Computed values

According to WC, Heusler TaCo2Al (-2.25% uniaxial strain along [110]) has a D(E) averaged from about 0.2 eV below to about 0.2 eV above E_F of 0.487 states/eV per atom, an average v_F of 2.743 10⁵ m/s, a spin polarization near the Fermi level of 11.90 % and a largest on-site spin moment of 0.988 μ_B. As measured, unstrained TaCo2Al (Fm-3m) has an ordered moment of 0.75 μB (for Co).

According to LDA+SOC, tetragonal PbGeTe4 in I422, No. 97 (+1% biaxial strain in the (001) plane, other dimensions held) has a D(E) averaged from about 0.2 eV below to about 0.2 eV above E_F of 0.212 states/eV per atom.